fcc lanthanum by r2SCAN => K0 22 GPa [measured: bulk modulus = 24.8 GPa (fcc)]
InP (indium phosphide) (P63/mmc) by PBE => K0 71 GPa [measured: InP (F-43m): bulk modulus = 72.9 GPa]
AgBeN (P21/c) by PET-MAD-S 1.6 (machine-learned potential) => K0 104 GPa
ZrSn2Si3O12 (P1) by SevenNet-l3i5+D3(BJ) (machine-learned potential) => K0 32 GPa
B1 hafnium nitride by PBE => K0 270 GPa [measured: bulk modulus = 306 GPa (rock salt)]
Na2YSe2F (Cmmm) by SevenNet-0 (machine-learned potential) => K0 49 GPa
NiCu2Al (F-43m) by EAM (force field) => K0 110 GPa
Al2AsP (R3m) by PBEsol => K0 79 GPa
Cd2MgSe3 (P3m1) by PBEsol => K0 51 GPa
W (tungsten) (Im-3m) by SevenNet-l3i5 (machine-learned potential) => K0 322 GPa [measured: bulk modulus = 323 GPa]
SiGe (P3m1) by PET-MAD-S 1.6 (machine-learned potential) => K0 78 GPa
RhPt2Ni (P3m1) by PET-OMat-S (machine-learned potential) => K0 222 GPa
Nb3Al5 (Pmmm) by PBEsol => K0 141 GPa
Cd3ZnSe4 (Pm) by PBEsol => K0 54 GPa
Au (gold) (Fm-3m) by PBE => K0 146 GPa [measured: bulk modulus = 172.5 GPa (single crystal, 300 K, ultrasonic pulse-echo)]
Mg2Cd2Se3Te (P3m1) by PBEsol => K0 46 GPa
Pt (Fm-3m) by AM05 => K0 288 GPa [measured: bulk modulus = 278 GPa (compressibility)]
ZrN (Fm-3m), on the lattice of InN by PBE => K0 184 GPa [measured: unstrained ZrN (Fm-3m): bulk modulus = 216 GPa (single crystal, from measured single-crystal elastic constants)]
PbCd2SSe2 (P-3m1) by PBE => K0 58 GPa
In3GaSb4 (P-43m) by SevenNet-0 (machine-learned potential) => K0 37 GPa
Fe2PtNi5 (Pmmm) by EAM (force field) => K0 175 GPa
ZrPtNi2Si4 (Pm) by MACE-MPA-0 (machine-learned potential) => K0 141 GPa
Cd4HgSe5 (I-4m2) by PBEsol => K0 52 GPa
Hg6S5Se (P-4m2) by PBEsol => K0 59 GPa
TiSiC2 (P-4m2) by SevenNet-0 (machine-learned potential) => K0 190 GPa
YScInN3 (I4mm) by PBEsol => K0 178 GPa
rutile niobium dioxide (P42/mnm) by SevenNet-0 (machine-learned potential) => K0 222 GPa [measured: NbO2 (phase not stated): bulk modulus = 236 GPa (298 K, adiabatic)]
CoIrPt2CuAl5 (Pm) by SevenNet-0 (machine-learned potential) => K0 152 GPa
AgVO3 (silver metavanadate) (Fd-3m), same cell size and shape as AgSbO3 by r2SCAN => K0 92 GPa
ScInAl2O6 (P-3m1) by MACE-MPA-0 (machine-learned potential) => K0 187 GPa
NbWCo6 (P-6m2) by PET-OMat-S (machine-learned potential) => K0 238 GPa
MoSSe (P63mc) by PBE+D3(BJ) => K0 60 GPa